CrAs2Se6 (No. 146), +2.4% (0001) biaxial strain | r2SCAN+rVV10 | density of electronic states g(E) within roughly 0.2 eV on either side of the Fermi level 0.552 states/eV per atom | spin polarization P close to the Fermi level 81.80 % | largest on-site spin moment 2.912 μB | energy difference ΔE with respect to the unstrained lattice 5.675 meV atom⁻¹ | average in-plane stress (σxx + σyy)/2 (tensile > 0) 1.522 GPa
YSn2 (Cmcm), +1.2% biaxial strain in the (001) plane | DFT-r2SCAN | density of electronic states g(E) within roughly 0.2 eV on either side of the Fermi level 0.431 states/eV per atom | energy difference ΔE with respect to the unstrained lattice 2.440 meV atom⁻¹ | average in-plane stress (σxx + σyy)/2 (tensile > 0) 1.212 GPa
D022 Pd3Nb (No. 139), -1.2% (001) biaxial strain | DFT-r2SCAN | density of electronic states g(E) within roughly 0.2 eV on either side of the Fermi level 0.448 states/eV per atom | average vF 4.802 10⁵ m/s | energy difference ΔE with respect to the unstrained lattice 4.415 meV atom⁻¹ | average in-plane stress (σxx + σyy)/2 (tensile > 0) -3.889 GPa
Ag-Al compound Ag2Al (No. 59), -1% (001) biaxial strain | MS2 | density of electronic states g(E) within roughly 0.2 eV on either side of the Fermi level 0.310 states/eV per atom
cadmium iridium oxide Cd2IrO4 (No. 10), lattice fixed to that of Mn2IrO4 | DFT-PBEsol | density of electronic states g(E) within roughly 0.2 eV on either side of the Fermi level 0.602 states/eV per atom | spin polarization P close to the Fermi level -34.06 % | Voigt–Reuss–Hill shear modulus 39.42 GPa | VRH Young's modulus 111.9 GPa | largest on-site spin moment 0.308 μB | Poisson's ratio from the Hill-averaged bulk and shear moduli 0.419
Mo-Ru compound MoRu2 (No. 12), +3% axial strain in the [100] direction | DFT-PBEsol | density of electronic states g(E) within roughly 0.2 eV on either side of the Fermi level 0.840 states/eV per atom | energy difference ΔE with respect to the unstrained lattice 15.62 meV atom⁻¹ | σ (uniaxial, tension positive) 11.67 GPa
Zr3Se5Te (R3), -4.5% biaxial strain in the (0001) plane | HSE06+D3(BJ) | density of electronic states g(E) within roughly 0.2 eV on either side of the Fermi level 0.042 states/eV per atom
copper iron antimonide CuFeSb (No. 129) | LDA+SOC | density of electronic states g(E) within roughly 0.2 eV on either side of the Fermi level 0.854 states/eV per atom | largest on-site spin moment 1.956 μB | magnitude of the largest atomic orbital magnetic moment 0.076 μB; vs measured: ordered moment = 1.5 μB (for Fe, neutron powder diffraction)